Computed values

formula, symmetry, case, observed, theory, remark, result
Gd3RbNa2S6, C2/m, -, -, DFT-HSE06, -, ΔHf -1.98 eV per atom
tetragonal SrMoO4, -, -, "thermal conductivity 4.2 W/(m K) (in the basal plane, 300 K), thermal conductivity 4.2 W/(m K) (tetragonal, single crystal, along c, 300 K)", DFT-PBEsol, -, "lattice thermal conductivity at room temperature, averaged over x, y and z 3.046 W m⁻¹ K⁻¹; basal-plane (⊥ c) lattice thermal conductivity at room temperature 3.167 W m⁻¹ K⁻¹; c-axis phonon thermal conductivity κph at room temperature 2.804 W m⁻¹ K⁻¹; κl,avg (300 K, no isotope scattering) 3.082 W m⁻¹ K⁻¹"
monoclinic As2Te3, -, "-4.5% strain along the [001] axis, no transverse cell relaxation", -, SevenNet-l3i5+D3(BJ) (machine-learned potential), -, total energy per atom referenced to zero strain 6.496 meV/atom; uniaxial normal stress (compression negative) -1.761 GPa
GeSi2, I-4m2, biaxially strained by -2% in the (001) plane, -, DFT-r2SCAN, -, "lowest Γ-point phonon frequency excluding acoustic modes (imaginary reported as negative) 105.9 cm^-1; lattice thermal conductivity at room temperature, averaged over x, y and z 82.94 W m⁻¹ K⁻¹; basal-plane (⊥ c) lattice thermal conductivity at room temperature 87.83 W m⁻¹ K⁻¹; κl,avg (300 K, no isotope scattering) 94.97 W m⁻¹ K⁻¹"
ordered TiPtSn0.75Si0.25, Pmm2, -, -, DFT-PBEsol, -, theoretical lowest direct bandgap 0.822 eV
LiAgAl2Se4, I-42m, -, -, DFT-HSE06, -, a-axis length 5.543 Å; length of lattice vector c 12.39 Å; mass per unit volume 4.227 g/cm^3; mean nearest-neighbour (NN) spacing 2.457 Å; mean interatomic distance between selenium and its 4 nearest neighbouring atoms 2.502 Å
Nb2Fe, I4/mcm, -, -, DFT-HSE06, -, theoretical E_gap 0.00 eV
CuPSe, Pnma, -, -, OFR2, doubtful: it includes the strain energy of another functional's geometry, ΔHf -0.16 eV per atom
3R-TaS2, -, biaxially strained by +2% in the (0001) plane, -, MS-PBEl, -, density of states within about 0.2 eV of the Fermi energy 0.804 states/eV per atom; mean Fermi velocity ⟨vF⟩ 2.505 10⁵ m/s
TiV2Co6Sn3, Immm, under 4 GPa, -, PET-OMat-S (machine-learned potential), without LO-TO splitting, ω_max(Γ) 278 cm^-1
Ti3NbMoGa3, P4mm, -, -, DFT-PBEsol, -, density of states within about 0.2 eV of the Fermi energy 1.046 states/eV per atom
wurtzite GaP, -, -, "GaP (F-43m): electronic permittivity 8.9 (far-infrared ellipsometry), refractive index 3.31 (typical value)", DFT-r2SCAN, -, lowest Γ-point phonon frequency excluding acoustic modes (imaginary reported as negative) 81.84 cm^-1; average ε∞ 9.189; long-wavelength index of refraction (isotropic average) 3.031
K5NaO2Po, P4/mmm, -, -, optB88-vdW, -, average electron effective mass 0.33 m_0
half-Heusler ScPdSb, F-43m, biaxially strained by +1.5% in the (001) plane, -, PET-OMat-S (machine-learned potential), -, V/N 22.0 Å³ per atom
Mo4S7Te, R3m, -, -, BLYP, -, density of states within about 0.4 eV of the Fermi energy 0.680 states/eV per atom
c-BAs, -, uniaxial strain ∥ [001]: +3%, -, HISS, -, lowest Γ-point phonon frequency excluding acoustic modes (imaginary reported as negative) 726.4 cm^-1